First-principles data

Compound  Symmetry  Functional  Remark  Result  measured
ordered Ge0.5Si0.5C  P-4m2  PBEsol on HSE06 bands+SOC  -  300 K electron mobility along the crystallographic c-axis 2085 cm² V⁻¹ s⁻¹  -
CSSc2  R3m  PBEsol on HSE06 bands+SOC  -  300 K electron mobility along the crystallographic c-axis 219.7 cm² V⁻¹ s⁻¹; electron mobility perpendicular to the strained plane at 300 K 219.7 cm² V⁻¹ s⁻¹  -
ordered Mg0.5Cd0.5Se0.5Te0.5  R3m  PBEsol on HSE06 bands+SOC  -  300 K electron mobility along the crystallographic c-axis 479.3 cm² V⁻¹ s⁻¹; direction-averaged hole drift mobility at 300 K 85.10 cm² V⁻¹ s⁻¹; basal-plane hole mobility at 300 K 122.7 cm² V⁻¹ s⁻¹; hole mobility along the c axis at 300 K 9.827 cm² V⁻¹ s⁻¹  -
ordered Sc0.5Al0.5N  P4/nmm  PBEsol on HSE06 bands+SOC  -  300 K electron mobility along the crystallographic c-axis 1.966 cm² V⁻¹ s⁻¹; hole mobility along the c axis at 300 K 103.2 cm² V⁻¹ s⁻¹  -
CSi  P4_2/mnm  PBEsol on HSE06 bands+SOC  doubtful  300 K electron mobility along the crystallographic c-axis 1230 cm² V⁻¹ s⁻¹; electron mobility perpendicular to the strained plane at 300 K 1230 cm² V⁻¹ s⁻¹; direction-averaged hole drift mobility at 300 K 360.0 cm² V⁻¹ s⁻¹; basal-plane hole mobility at 300 K 476.4 cm² V⁻¹ s⁻¹; hole mobility along the c axis at 300 K 127.4 cm² V⁻¹ s⁻¹; 300 K average hole mobility in the plane of the applied strain 476.4 cm² V⁻¹ s⁻¹  CSi (4H, P63mc): electron mobility 1000 cm²/(V s) (along c, 298 K, light doping, 1e14 cm-3), electron mobility 400 cm²/(V s) (1e+18 carriers per cm³, approximate value), hole mobility 115 cm²/(V s), hole mobility 120 cm²/(V s) (in the basal plane, 298 K), hole mobility 115 cm²/(V s) (along c, 298 K, light doping, 1e14 cm-3)
BaGeP2  I-42d  PBEsol on HSE06 bands+SOC  doubtful  300 K electron mobility along the crystallographic c-axis 105.4 cm² V⁻¹ s⁻¹  -
2H-Se2W  -  PBEsol on HSE06 bands+SOC  -  300 K electron mobility along the crystallographic c-axis 209.6 cm² V⁻¹ s⁻¹; electron mobility perpendicular to the strained plane at 300 K 209.6 cm² V⁻¹ s⁻¹; direction-averaged hole drift mobility at 300 K 448.9 cm² V⁻¹ s⁻¹; basal-plane hole mobility at 300 K 510.3 cm² V⁻¹ s⁻¹; hole mobility along the c axis at 300 K 326.2 cm² V⁻¹ s⁻¹; 300 K average hole mobility in the plane of the applied strain 510.3 cm² V⁻¹ s⁻¹  electron mobility 100 cm²/(V s), hole mobility 80 cm²/(V s), hole mobility 178 cm²/(V s) (4.3e+16 carriers per cm³, in the basal plane, 295 K, Hall mobility, van der Pauw Hall effect), hole mobility 200 cm²/(V s) (single crystal, 1e+17 carriers per cm³, p-type, as-grown)